First-principles data

1. rock salt AlN with Si on 18.8% of the cation sites and compensating vacancies on 6.25% of the cation sites, stress-free, one quasi-random Al36Si9N48 cell: r2SCAN (remark: not checked against measurements) lattice constant a 4.010 Å
2. wurtzite AlN co-doped with In (8.33% of cation sites) and Y (8.33% of cation sites), zero external stress, random alloy modelled by one Al40In4Y4N48 SQS: HSE06 (remark: not checked against measurements) lattice constant a 3.198 Å, lattice constant c 5.086 Å
3. cation-codoped polar orthorhombic ZrO2 containing La (6.25% of cation sites) and Ta (6.25% of cation sites), zero external stress, random alloy modelled by one Zr28La2Ta2O64 SQS: LDA (remark: not checked against measurements) lattice constant a 5.230 Å, lattice constant b 5.052 Å, lattice constant c 5.063 Å
4. layered hexagonal (held flat) AlN with Ge on 6.25% of the cation sites and compensating vacancies on 2.08% of the cation sites, stress-free, one quasi-random Al44Ge3N48 cell: PBEsol (remark: not checked against measurements) lattice constant a 3.301 Å, lattice constant c 4.169 Å
5. manganese-doped Hf0.5Zr0.5O2 in the polar Pca2_1 phase, Mn on 6.25% of cation sites with compensating V_O on 3.12% of O sites, zero external stress, random alloy modelled by one Hf15Zr15Mn2O62 SQS: LDA (remark: not checked against measurements) lattice constant a 5.184 Å, lattice constant b 4.989 Å, lattice constant c 5.039 Å
6. Nb3Ru5B2 (space group P4/mbm): r2SCAN lattice constant a 9.407 Å, lattice constant c 3.000 Å
7. wurtzite-type Al0.67Sc0.33N with lanthanum substituted on 8.33% of the cation sites, (0001) film, +1% biaxial strain, one Al28Sc16La4N48 SQS: PBEsol (remark: not checked against measurements) lattice constant a 3.367 Å, lattice constant c 5.010 Å
8. 8-formula-unit perovskite CaTiO3 cell containing 1 Ga in place of Ti and 1 H on interstitial sites, minimum-energy configuration among those sampled, fully optimized, P1 symmetry, a ≤ b ≤ c in pseudocubic notation: r2SCAN+rVV10 (remark: not checked against measurements) lattice constant a 3.809 Å, lattice constant b 3.816 Å, lattice constant c 3.827 Å, volume per formula unit 55.61 Å³, mean bond angle at the anions that join octahedra 153.4 degrees, largest deviation of a cell angle from 90° 1.3 degrees
9. MgAg2In (space group Fm-3m): PBEsol (remark: the lattice has imaginary phonons at 295 K in one or more functionals) lattice constant a 6.6411 Å
10. Hf2Hg (space group I4/mmm): RPBE (remark: the lattice has imaginary phonons at 295 K in one or more functionals) lattice constant a 3.363 Å, lattice constant c 11.923 Å; vs measured: a = 3.345, c = 11.496 Å
11. SrTiO3 in the perovskite structure with 1 Al and 1 F substituting for Ti and O, respectively, per 4 f.u., minimum-energy configuration among those sampled, fully optimized, P4 symmetry, a ≤ b ≤ c in pseudocubic notation: r2SCAN+rVV10 (remark: not checked against measurements) lattice constant a 3.853 Å, lattice constant b 3.853 Å, lattice constant c 3.913 Å, volume per formula unit 58.09 Å³, mean bond angle at the anions that join octahedra 175.1 degrees
12. anatase TiO2 with 1 Ga for Ti and 1 P for Ti in 8 formula units, lowest arrangement found, stress-free, space group P1, the ideal anatase cell's axes a ≤ b: PBEsol (remark: not checked against measurements) lattice constant a 3.676 Å, lattice constant b 3.803 Å, lattice constant c 10.037 Å, volume per formula unit 35.08 Å³, largest deviation of a cell angle from 90° 0.6 degrees
13. TaNiB (space group Cmcm), lattice parameters ordered b > a > c: r2SCAN lattice constant a 3.266 Å, lattice constant b 13.210 Å, lattice constant c 3.053 Å
14. calcium-doped ZrO2 in the polar Pca2_1 phase, Ca on 3.12% of cation sites with compensating V_O on 1.56% of O sites, (111) film, +2% biaxial strain, one Zr31CaO63 SQS: PBEsol (remark: not checked against measurements) lattice constant a 5.302 Å, lattice constant b 5.097 Å, lattice constant c 5.119 Å
15. wurtzite GaN co-doped with Li (8.33% of cation sites) and P (8.33% of cation sites), zero external stress, random alloy modelled by one Ga40Li4P4N48 SQS: PBEsol (remark: not checked against measurements) lattice constant a 3.164 Å, lattice constant c 5.164 Å
16. WC-type NbN (space group P-6m2): RPBE lattice constant a 2.975 Å, lattice constant c 2.896 Å; vs measured: a = 2.95 Å (WC type, Nb-rich limit of homogeneity range)